[rigid-ion Morse (force field)] MgZnO₂ in No. 160, under biaxial strain of -4.5% in the (0001) plane: volume = 11.2 Å³/atom
[DFT-PBE] wurtzite zinc monosulfide, wurtzite starting geometry: density = 4.005 g/cm³, mean distance to the nearest neighbour = 2.357 Å, lattice constant a = 3.846 Å, lattice constant c = 6.307 Å, shortest distance from Zn to another atom = 2.357 Å; vs experiment: density = 4.09 g/cm³ (wurtzite 2H, X-ray density), a = 3.811, c = 6.234 Å (wurtzite, from (10-10) surface unit mesh, LEED intensity analysis)
[SevenNet-0 (machine-learned potential)] BaPb₂Ti₃O₉ in No. 65: lowest optical phonon at the zone centre (negative if imaginary) = -194.0 cm⁻¹
[DFT-PBEsol] Si₂GeO₆ in No. 5, under biaxial strain of +1.5% in the (001) plane: volume = 13.4 Å³/atom
[WC] YI3, sheet: calculated smallest direct gap = 3.115 eV
[DFT-PBEsol] BaPbTi₂O₆ in No. 25, in the BaPbZr₂O₆ lattice: hole mass (harmonic mean over directions) = 1.256 m_e
[DFT (LDA)] ZrO2 in Pca21, +2.4% uniaxial strain along [100]: energy relative to the unstrained cell = 5.833 meV/atom, uniaxial stress, positive in tension = 7.247 GPa
[DFT (r2SCAN)] Ba2ZrSnO6 in P4/mmm: calculated smallest direct gap = 3.284 eV; vs experiment: BaZr0.5Sn0.5O3 (alloy, Pm-3m): band gap = 4.2 eV (UV-vis diffuse reflectance at room temperature)